Task: estimate the r²SCAN result for Ag5Pb2O6 [#162].
Answer: bulk modulus 107 GPa

Task: estimate the r2SCAN+rVV10 result for Cs2Tl2PtSn2Te9 [#69].
Answer: density 6.65 g/cm³, energy above competing phases 44 meV/atom and cohesive energy 3.11 eV/atom

Q: What does r2SCAN+rVV10 give for ZnGaAl2 [#160]?
A: The energy of formation is 0.06 eV/atom.

Q: What does r2SCAN+U give for V4WO9 [#2]?
A: The density is 5.03 g/cm³ and the energy above competing phases is 91 meV/atom.

Task: estimate the r2SCAN, for the best-conducting or the mean polarisation result for PtGaAl [#216] (remark: above a zero of ε1 at 2.95 eV that is too damped to count).
Answer: energy of the lowest plasmon for the best-conducting or the mean polarisation 16.60 eV

Q: What does r2SCAN+rVV10 give for K3SmI6 [#14]?
A: The volume is 43.2 Å³/atom.

Task: estimate the HSE result for Ag2Pb2Te2Se [#166].
Answer: computed least direct gap 1.08 eV

Task: estimate the r²SCAN result for ZrSiO4 [#63].
Answer: volume 12.4 Å³/atom
Experimentally, ZrSiO4 (I41/amd) has a volume of 10.90 Å³/atom (diffraction).